At the rev-vdW-DF2 level, Mo$_2$Rh$_5$W (Amm2, No. 38) shows a calculated energy band gap of 0.0 eV.
According to DSH, Al$_6$O$_{12}$W (R$\bar{3}$, No. 148) (P = 2 GPa) has a calculated energy band gap of 5.8 eV.
At the GGA-PBEsol level, thallium(I) hexafluoroantimonate (C2/m, No. 12) (biaxially strained by +0.5% in the (001) plane) shows a calculated energy band gap of 4.2 eV.
According to HSEsol, Al$_2$B$_3$N$_5$ (I$\bar{4}$m2, No. 119) has a calculated energy band gap of 3.7 eV.
Measurements on unstrained SnSe2 (P-3m1) find a band gap of 1.2 eV (300 K, optical absorption). At the TASK level, 1T-SnSe2 (P-3m1) (+3% biaxial strain in the (0001) plane) shows a calculated energy band gap of 1.0 eV.
According to CAM-B3LYP, FrNaSe (P4/nmm, No. 129) has a calculated energy band gap of 5.1 eV.
At the DD-r2SCANH level, Al$_2$GaInN$_4$ (I$\bar{4}$, No. 82) (biaxially strained by -1.5% in the (001) plane) shows a calculated energy band gap of 3.9 eV.
At the DD-RSH-CAM level, AgAsBa$_2$ (R$\bar{3}$m, No. 166) shows a calculated energy band gap of 1.2 eV.
At the LDA level, BAlNP (Pmc21) shows a calculated energy band gap of 0.0 eV.
At the MS-B86bl level, BiInPd (P6$_3$mc, No. 186) shows a calculated energy band gap of 0.0 eV.
According to HISS, Mo$_2$NiRu$_3$ (P3m1, No. 156) (+2.25% [11$\bar{2}$0]/[1$\bar{1}$00] shear strain) has a calculated energy band gap of 0.0 eV.
At the HSE06 level, dipotassium monoxide (Pnma, No. 62) shows a calculated energy band gap of 3.7 eV.
According to vdW-DF3-opt2, Al$_3$Y$_2$Zn (P6$_3$/mmc, No. 194) has a calculated energy band gap of 0.0 eV.
At the r²SCAN level, CdLi$_2$Se$_2$SiTe$_2$ (C2, No. 5) shows a calculated energy band gap of 1.9 eV.
At the LDA level, HfMoN$_2$ (P$\bar{6}$, No. 174) shows a calculated energy band gap of 0.0 eV.
According to HISS, HgMg$_2$S$_4$Zn (P3m1, No. 156) has a calculated energy band gap of 2.6 eV.
In experiments on MoSe2 (P63/mmc), the band gap is 1.06 eV (single crystal, indirect, photocurrent spectroscopy). At the HSE06 level, MoSe2 (Pnnm) shows a calculated energy band gap of 0.0 eV.
According to PBEsol+DMFT, LaMnSi (P4/nmm, No. 129) (using the LaMnGe cell parameters) has a calculated energy band gap of 0.0 eV.
At the r²SCAN level, B$_4$GaN$_4$Sb (Imm2, No. 44) shows a calculated energy band gap of 0.0 eV.
According to WC, CuPt$_2$W (P4/mmm, No. 123) (biaxially strained by -1.5% in the (100) plane) has a calculated energy band gap of 0.0 eV.
At the HSE06 level, CoSi$_6$Sr (P4/mmm, No. 123) shows a calculated energy band gap of 0.0 eV.
At the WC level, Mg$_3$N$_4$SnSr (Cm, No. 8) (biaxially strained by +1.5% in the (001) plane) shows a calculated energy band gap of 1.0 eV.
According to HSE06, NaPoScTe (R$\bar{3}$m, No. 166) has a calculated energy band gap of 1.1 eV.
In experiments on unstrained Bi2Te2S (R-3m), the band gap is 0.22 eV (polycrystal, from the Seebeck coefficient against temperature). According to HSE06, tetradymite (Bi2Te2S) (R-3m) (+2.4% shear strain between [11-20] and [0001]) has a calculated energy band gap of 0.7 eV.
At the B1WC level, Al3PSb2 (P3m1) shows a calculated energy band gap of 0.9 eV.
According to r2SCAN+rVV10, AgInSn (Ima2) has a calculated energy band gap of 0.0 eV.
At the sX-LDA level, Au$_2$Si (Fm$\bar{3}$m, No. 225) shows a calculated energy band gap of 0.0 eV.
According to HSE06, cubic CaZrF6 (Fm-3m) has a calculated energy band gap of 9.3 eV.
At the HSE06 level, Cd5S2Se3 (R3m) (-0.5% biaxial strain in the (0001) plane) shows a calculated energy band gap of 1.5 eV.
At the HSE03 level, AsBa$_2$ (I4/mmm, No. 139) (biaxially strained by +1.5% in the (100) plane) shows a calculated energy band gap of 0.0 eV.
At the LDA level, AlAs$_4$BGa$_2$ (P$\bar{4}$2m, No. 111) shows a calculated energy band gap of 0.6 eV.
According to HSE06, AsCu$_2$Mg$_2$P$_3$Y$_2$ (Cm, No. 8) has a calculated energy band gap of 0.9 eV.